Computed values

DFT (LDA) run on Nb2ZrHf2S10, sulfur-site antimony (site 6 of 10) in a sheet, Sb doping level: 5% (remark: doubtful) finished: work function = 5.70 eV
DFT-PBE run on rhombohedral SbFeO3 [R3c] finished: largest single-site spin moment (m_max) = 3.884 μB
DFT-PBEsol run on RhPd, (110) film, about 8 Å thick ({100} on the underlying cubic axes), with Pt for the outermost Pd finished: electronic DOS in a window of about ±0.2 eV centered on the Fermi energy = 1.948 states/eV per atom
DFT-PBEsol run on orthorhombic VHf3O8 [C222] finished: V/N = 13.0 Å^3/atom
PET-MAD-S 1.6+D3(BJ) (machine-learned potential) run on 2H-PbI2 [P-3m1], sheet, 1 layer finished: energy of cleavage = 0.18 J m⁻²
DFT-PBEsol run on monoclinic V2AlAuO7 [C2], vanadium-site zirconium, 1-in-6 replacement finished: substitutional energy = -1.24 eV
DFT (LDA) run on beta-Si3N4 (remark: doubtful: it includes the strain energy of another functional's geometry) finished: E_f = -1.46 eV/atom [experiment: formation enthalpy = -828 kJ/mol (powder, 298.15 K, fluorine combustion calorimetry)]
DFT (LDA) run on zincblende SiGe, (110) facet, H-passivated thin film, t = 9.9 Å finished: CBM depth below vacuum = 3.40 eV
PBE+D3(BJ) run on AlAs, (110) facet, 10.0 Å thin film finished: calculated direct gap Eg,dir = 1.303 eV [experiment: bulk AlAs (zincblende, F-43m): smallest direct gap = 3.02 eV (300 K, earlier measurement quoted from literature)]
DFT-PBE run on monoclinic Ti2HfSi3C6 [Cm] finished: minimum nearest-neighbour distance = 1.910 Å
DFT-PBEsol run on cubic CuAu3 [Pm-3m] finished: lattice constant a = 3.974 Å [experiment: a = 3.985 Å (cP4)]
GFN1-xTB (tight binding) run on trigonal AlIn3N4 [P3m1] finished: V/N = 16.1 Å^3/atom